C14 Laves phase ScTc2 (P63/mmc): calculated and measured properties

Superconducting temperature: calculated: anisotropic Eliashberg theory in PBEsol 19.7 K; isotropic Eliashberg theory in r2SCAN 18.4 K; isotropic Eliashberg theory in PBEsol 18.8 K; anisotropic Eliashberg theory in r2SCAN 19.6 K | lab: 10.9 K
Band gap: calculated: r²SCAN 0.00 eV; LDA 0.00 eV; GAM 0.00 eV; r2SCAN+SOC 0.00 eV; GGA-PBE 0.00 eV; GGA-PBEsol 0.00 eV; HSE 0.00 eV; WC 0.00 eV | lab: 0 eV (a metal, no gap)
Lattice constant c: calculated: r²SCAN 8.542 Å | lab: 8.571 Å (MgZn2 type (C14))
Lattice constant a: calculated: r²SCAN 5.217 Å | lab: 5.223 Å (MgZn2 type (C14))